DFT results

In3PAsSb in Cm by MACE-MPA-0 (machine-learned potential) -> K0 50 GPa
zirconium monosilicide in Fm-3m by LDA -> K0 127 GPa
CaMg2Sb2 in P-3m1 by r2SCAN+D4 -> K0 45 GPa
nickel oxide in R-3m by PBEsol (remark: doubtful) -> K0 237 GPa [observed: bulk modulus 173.7 GPa (298 K, Voigt-Reuss-Hill average of measured pseudocubic elastic constants)]
HfSSe in P3m1 by PBE+D3(BJ) -> K0 38 GPa
scacchite (manganese(II) chloride) in R-3m by r2SCAN+rVV10 (remark: not the ground state) -> K0 25 GPa [observed: bulk modulus 17.8 GPa]
PbGe9 in Imm2 by GFN1-xTB (tight binding) -> K0 65 GPa
germanium in I4/mmm by r2SCAN -> K0 65 GPa [observed: Ge (4-coordinated, Fd-3m): bulk modulus 75 GPa]
HfNb3Si2C6 in P3m1 by PET-OMAD-S (machine-learned potential) -> K0 189 GPa
GaAl2NAs2 in P3m1 by PBE -> K0 81 GPa
FePd3Ni3Al in P-4m2 by PET-OMat-S (machine-learned potential) -> K0 152 GPa
indium monotelluride in P63/mmc by LDA -> K0 24 GPa [observed: InTe (I4/mcm): bulk modulus 28.7 GPa (high-pressure diffraction)]
L10 PtZn in P4/mmm by PET-OMAD-S (machine-learned potential) -> K0 187 GPa
gallium oxide in R-3c, at the lattice parameters of Al2O3 by PBE -> K0 357 GPa [observed: unstrained Ga2O3 (R-3c): bulk modulus 220 GPa (powder, synchrotron X-ray diffraction in a diamond-anvil cell)]
cesium tin bromide in Pm-3m, at the lattice parameters of CsSnI3 by PBE+SOC -> K0 7 GPa
wurtzite InN in P63mc by PBEsol -> K0 135 GPa [observed: bulk modulus 139 GPa (wurtzite, X-ray)]
YSc2N3 in P-3m1 by MACE-MPA-0 (machine-learned potential) -> K0 187 GPa
ordered In0.25Sc0.25Al0.5N in P3m1 by PET-MAD-S 1.6 (machine-learned potential) -> K0 172 GPa
ordered MgGe0.5Si0.5O3 in R3 by SevenNet-l3i5 (machine-learned potential) -> K0 175 GPa
zinc-blende CdSe in F-43m by PW91 -> K0 48 GPa [observed: CdSe (P63mc): bulk modulus 54 GPa (polycrystal, 298 K)]
B2 AuY by PET-OMat-S (machine-learned potential) -> K0 82 GPa
BaMoP2O8 in P-3m1 by PBEsol -> K0 75 GPa
Sr2Ca2Sb2O in Imm2 by SevenNet-0 (machine-learned potential) -> K0 38 GPa
VTa2N3 in P-6m2 by SevenNet-0 (machine-learned potential) -> K0 327 GPa
cubic perovskite lead titanate by PBEsol -> K0 190 GPa [observed: PbTiO3 (P4mm): bulk modulus 81.56 GPa]
ordered Sc0.5Al0.5N in R-3m, at the lattice parameters of InAlN2 by PET-OMAD-S (machine-learned potential) -> K0 166 GPa
ordered Na0.5Li0.5IrO2 in P2/m by MACE-MPA-0 (machine-learned potential) -> K0 111 GPa
Pb7S4Se3 in R-3m by SevenNet-0 (machine-learned potential) -> K0 46 GPa
ordered GaP0.5As0.25Sb0.25 in Cm by PBEsol -> K0 69 GPa
ordered Cd0.5Zn0.5Cl2 in P2/m by SevenNet-0+D3(BJ) (machine-learned potential) -> K0 21 GPa
ordered Zr0.5Ti0.5NCl in Pmm2 by PBE+D3(BJ) -> K0 44 GPa
hcp palladium in P63/mmc by PBE -> K0 168 GPa [observed: Pd (fcc, Fm-3m): bulk modulus 190.9 GPa]